Simulation summary

Ag2MgGeSe3Te in No. 8 by SG4 -> V/N 26.5 Å^3/atom
Zn2In2As2SeS in No. 6 by PBE0 -> calculated Eg^dir 1.537 eV, median of the optical transition energies 5.824 eV
MnCo7 in No. 187 by MEAM (force field) -> lowest Γ-point phonon frequency excluding acoustic modes (imaginary reported as negative) 137.8 1/cm
RbMg4PAs2 in No. 123 by DFT-PBEsol -> D_calc 3.028 g cm⁻³, average nearest-neighbor distance 2.764 Å, unit-cell parameter a 4.396 Å, c-axis length 10.32 Å, mean Rb-site bond distance (CN = 20) 4.055 Å
NbZn2Al in No. 123 by DFT (LDA) -> V/N 14.3 Å^3/atom
rhombohedral boron nitride, at a pressure of 1.5 GPa by rVV10 -> electron effective mass 0.50 m0
Cu3NbSe3Te in No. 160 by DFT (LDA) -> V/N 21.7 Å^3/atom
HfTiSe4 in No. 5 by HSE12s+SOC -> calculated Eg^dir 0.468 eV
Ge9Si7 in No. 156 by DFT-PBEsol -> E_form 0.02 eV per atom
Ba2ZnBi2 in No. 72, ε_[010] = -2.4%, uniaxial by DFT-HSE06 -> V/N 37.4 Å^3/atom [expt.: unstrained Ba2ZnBi2 (Ibam): volume = 36.96 Å³/atom (200 K, diffraction)]
Sr6Pt2Au in P-31m by vdW-DF3-opt1 -> V/N 37.2 Å^3/atom
LiNbIrAl in No. 111, -0.8% (100) biaxial strain by DFT-r2SCAN -> V/N 14.6 Å^3/atom